First-principles data

Calculations on RuMo7 (#229) with HSE06 hybrid DFT yield a bulk elastic modulus of 294 GPa.

Calculations on Ti2Nb3Ru5 (P4/mmm) with PET-OMat-S (machine-learned potential) yield a bulk elastic modulus of 218 GPa.

Calculations on Re3FePdNi3 (P4mm) with SevenNet-l3i5 (machine-learned potential) yield a bulk elastic modulus of 292 GPa.

Calculations on SrCaSTe (#160) with DFT (PBEsol) yield a bulk elastic modulus of 46 GPa.

With MACE-MPA-0 (machine-learned potential), we obtain for W3ZrO8 (#8) (remark: doubtful: it relaxed to a cell whose proportions differ from the given one's by over 8%) a bulk elastic modulus of 130 GPa.

With DFT (PBEsol), we obtain for Hf2InYO7 (#74) (lattice fixed to that of YInIr2O7) a bulk elastic modulus of 254 GPa.

With DFT-LDA, we obtain for Al4InSb2As3 (#119) a bulk elastic modulus of 63 GPa.

With r2SCAN meta-GGA, we obtain for Cd5ZrSc4 (#123) (lattice fixed to that of Sc4ZrZn5) a bulk elastic modulus of 153 GPa.

Calculations on CoMoTi4 (#65) with EAM (force field) yield a bulk elastic modulus of 130 GPa.

With r2SCAN meta-GGA, we obtain for SnTe2 (Pa-3) a bulk elastic modulus of 32 GPa.

Calculations on SnSc3O2 (#194) with HSE06 hybrid DFT yield a bulk elastic modulus of 128 GPa.

With DFT-LDA, we obtain for B1 lead telluride a bulk elastic modulus of 49 GPa. As measured, it has a bulk modulus of 39.8 GPa.

Calculations on CrCsTe2 (#160) with MACE-MPA-0 (machine-learned potential) yield a bulk elastic modulus of 31 GPa.

With DFT (PBEsol), we obtain for chromium dinitride (CrN2) (#194) a bulk elastic modulus of 353 GPa. As measured, it has a bulk modulus of 286 GPa (in situ high-pressure X-ray diffraction).

Calculations on C6Br6 (#14) with rVV10 yield a bulk elastic modulus of 17 GPa. Measurements on it find a bulk modulus of 9.1 GPa (experimental value quoted from Vaidya and Kennedy 1971).

With DFT (PBEsol), we obtain for SnIr7 (#225) a bulk elastic modulus of 339 GPa.